{"formula": "CaB2O4", "sg": "C2", "case": "no spin", "xc": "r²SCAN", "computed E_gap [eV]": 6.9}
{"formula": "U2Li3Sb3", "sg": "P6_3/mcm", "xc": "PBE", "atomic volume [A^3/atom]": 25}
{"formula": "Mn4CuLa3O12", "sg": "R32", "xc": "r²SCAN+U", "magnetic moment per atom [μB per atom]": 0.7}
{"formula": "BiF5", "sg": "I4/m", "xc": "r²SCAN+D4", "computed E_gap [eV]": 2.8}
{"formula": "MnCoGa2", "sg": "I4/mmm", "xc": "r²SCAN", "atomic volume [A^3/atom]": 13, "lab value": "MnCoGa2 (Fm-3m): volume 12.47 Å³/atom (diffraction)"}
{"formula": "ReP2H8I6", "sg": "Fm-3m", "xc": "r²SCAN+rVV10", "computed E_gap [eV]": 1.4}
{"formula": "CoLiGeO4", "sg": "Imma", "xc": "r²SCAN+U", "atomic volume [A^3/atom]": 9}
{"formula": "V2O5", "sg": "Cmcm", "xc": "r²SCAN+rVV10", "atomic volume [A^3/atom]": 14, "lab value": "V2O5 (Pmmn): volume 12.91 Å³/atom (diffraction)"}
{"formula": "ZnDyCsSe3", "sg": "Cmcm", "xc": "r²SCAN", "E_form [eV per atom]": -1.7}
{"formula": "YFeCo4", "sg": "P6/mmm", "xc": "r²SCAN", "atomic volume [A^3/atom]": 14}
{"formula": "MgEu3CaTe5", "sg": "R3m", "xc": "r²SCAN", "remark": "the magnetic order is undecided", "magnetic moment per atom [μB per atom]": 2.1}
{"formula": "K3NaFeCl6", "sg": "P21/m", "xc": "r²SCAN+U", "atomic volume [A^3/atom]": 42, "lab value": "K3NaFeCl6 (R-3c): volume 26.28 Å³/atom (diffraction)"}
{"formula": "NiAs-type VP", "xc": "r²SCAN", "shear modulus μ [GPa]": 110.6, "E-modulus [GPa]": 255}
{"formula": "trirutile-type MnSb2O6", "xc": "r²SCAN+rVV10", "volumetric mass density [g cm⁻³]": 6.27, "E_hull (compound itself excluded from the hull) [meV per atom]": 13, "cohesive energy (E_coh) [eV per atom]": 4.65, "total DOS at the Fermi energy [per eV per atom]": 0.13}
{"formula": "Cr2NaO4", "sg": "Cmcm", "xc": "r²SCAN", "volumetric mass density [g cm⁻³]": 4.70, "E_hull (compound itself excluded from the hull) [meV per atom]": 86, "cohesive energy (E_coh) [eV per atom]": 4.97}
{"formula": "Au4I3Cl", "sg": "Cmm2", "xc": "HSE06", "computed lowest direct bandgap [eV]": 2.36}